Computed values

PET-MAD-S 1.6 (machine-learned potential) run on HgCdMgTe3 in #156 finished: shear modulus (Hill average) = 9.66 GPa, Young's modulus (Hill average) = 26.67 GPa, elastic constant C11 = 54.60 GPa, elastic constant C12 = 30.27 GPa, elastic constant C13 = 26.08 GPa, elastic constant C33 = 60.83 GPa
non-SCC DFTB (tight binding) run on Si5C3 in P-43m, +3% biaxial strain in the (001) plane finished: lowest optical phonon at the zone centre (negative if imaginary) = 229.4 cm⁻¹
TASK run on cubic PbTiO3 in Pm-3m (remark: doubtful) finished: mean electron mass = 0.78 electron masses
r2SCAN+SOC run on CsCl-type LaCd finished: volume = 30.4 Å³ per atom [observed: volume = 29.89 Å³/atom (diffraction)]
HSE06@PBE run on ZnSnO3 in R-3, on the lattice of ZnGeO3 finished: theoretical band gap = 3.95 eV [observed: unstrained ZnSnO3 (R-3): optical gap = 3.7 eV (at an unstated temperature, by optical absorption)]
SevenNet-l3i5 (machine-learned potential) run on cubic PbZrO3 in Pm-3m, started as Pmmm finished: volume = 14.9 Å³ per atom [observed: PbZrO3 (Pbam): volume = 14.27 Å³/atom (100 K, diffraction)]
PET-OMat-S (machine-learned potential) run on CdSb-type ZnAs, +2.4% uniaxial strain parallel to [010] finished: volume = 20.4 Å³ per atom [observed: unstrained ZnAs (Pbca): volume = 19.49 Å³/atom (300 K, diffraction)]
PET-MAD-S 1.6+D3(BJ) (machine-learned potential) run on LuRbO2 in #166 finished: volume = 16.0 Å³ per atom [observed: volume = 15.98 Å³/atom (diffraction)]
DFT (PBEsol) run on Ag4Rh2HgSi in R3m finished: theoretical band gap = 0.00 eV
DFT (PBE) run on SiGe7 in #25 finished: volume = 23.3 Å³ per atom
DFT (LDA) run on MoSn3Se8 in #25 (remark: doubtful) finished: density of states within about 0.4 eV of the Fermi level = 0.399 states/eV per atom
DFT (r2SCAN) run on CdSnSeTe in #123 finished: volume = 27.6 Å³ per atom